Calculations on Au2SnSb (Imma, orthorhombic) with DFT (PBEsol) (remark: doubtful: the k-mesh, or the interpolation on it, may be too coarse) yield a density of states within about 0.4 eV of the Fermi energy of 0.425 states/eV per atom and a configurational energy (R-3m ordering taken as zero) of 1.599 meV/atom.

With MS1, we obtain for ZnSiO3 (Ibam, orthorhombic) ([001] axis strained uniaxially by -2%) a calculated bandgap energy of 3.97 eV.

Calculations on SrCaNI (P6_3mc, hexagonal) with DFT (r2SCAN) yield an average volume per atom of 24.9 Å3/atom.

With GFN1-xTB (tight binding), we obtain for NbW6 (C2/m, monoclinic) an average volume per atom of 16.8 Å3/atom.

With PET-OMat-S (machine-learned potential), we obtain for Sc2Rh4ZnIn (R-3m) a Voigt–Reuss–Hill shear modulus of 64.52 GPa, an E_Hill of 168.5 GPa, an elastic stiffness c11 of 235.4 GPa, an elastic stiffness c12 of 103.0 GPa, an elastic stiffness c13 of 96.53 GPa and an elastic stiffness c33 of 239.6 GPa.

Calculations on HfTiAg (I4mm, tetragonal) with vdW-DF yield a density of states within about 0.2 eV of the Fermi energy of 0.558 states/eV per atom and a mean Fermi velocity ⟨vF⟩ of 3.775 10⁵ m/s.

Calculations on LaCo (P6_3/mmc, hexagonal) (+1% (0001) biaxial strain, out-of-plane dimension fixed) with DFT (LDA) (remark: doubtful) yield a net spin moment of 0.25 μ_B/atom.

Calculations on Ta2Co6B (Fm-3m, cubic) (ferromagnetic order) with DFT (PBEsol) yield an a of 7.345 angstrom, a theoretical density of 12.17 g/cm³ and a mean nearest-neighbor separation of 2.066 angstrom.

With DFT (r2SCAN), we obtain for La2Co2Si (R-3m, rhombohedral) a formation energy of -0.33 eV atom⁻¹.

Calculations on Cd5ZnS5Se (Cm, monoclinic) with GLLB-SC yield a conduction-band effective mass of 0.16 m_0.

With PBE+U, we obtain for CsRbV2F8 (P4/nmm, tetragonal) a formation energy of -3.22 eV atom⁻¹.

With rev-vdW-DF2, we obtain for C6H3I3 (P2_12_12_1, orthorhombic) an average volume per atom of 18.8 Å3/atom. In experiments on C6H3I3 (P212121), the volume is 18.62 Å³/atom (161 K, diffraction).

With SevenNet-0+D3(BJ) (machine-learned potential), we obtain for LaSc3O6 (Imm2, orthorhombic) (-1% isotropic strain within the (010) plane) a strain energy Es of 2.509 meV/atom and a mean in-plane stress σ∥ (positive = tensile) of -3.224 GPa.

Calculations on Ru with MS2 (remark: doubtful) yield a mean Fermi velocity ⟨vF⟩ of 6.594 10⁵ m/s.

With MACE-MPA-0+D3(BJ) (machine-learned potential), we obtain for rhombohedral LaAlO3 an average volume per atom of 10.9 Å3/atom. Measurements on it find a volume of 10.85 Å³/atom (diffraction).

With GFN1-xTB (tight binding), we obtain for Nb2Mo3Se10 (Cm, monoclinic) (remark: doubtful: it relaxed to a cell whose proportions differ from the given one's by over 8%) a density of states within about 0.4 eV of the Fermi energy of 0.598 states/eV per atom.